{"formula": "rutile TiO2", "sg": "P42/mnm", "case": "(110) surface, 6.4 Å film", "experimental value": "ionisation energy 8.2 eV ((110) face)", "xc": "DFT (LDA)", "ionization potential [eV]": 7.81}
{"formula": "rock-salt SnSe", "sg": "Fm-3m", "case": "(110) surface, 4.2 Å film", "experimental value": "SnSe (orthorhombic (GeS-type, Pnma)): ionisation energy 4.92 eV ((100) face, XPS secondary cut-off)", "xc": "DFT (LDA)", "ionization potential [eV]": 5.02}
{"formula": "ordered Ga₀.₅Al₀.₅P₀.₅As₀.₅(11-20) slab", "sg": "P3m1, No. 156", "case": "9.8 Å slab", "xc": "DFT (PBEsol)", "ionization potential [eV]": 5.34}
{"formula": "In₃AlGa₂P₃As₃(010) slab", "sg": "Cm, No. 8", "case": "18.3 Å slab", "xc": "DFT (PBEsol)", "ionization potential [eV]": 4.87}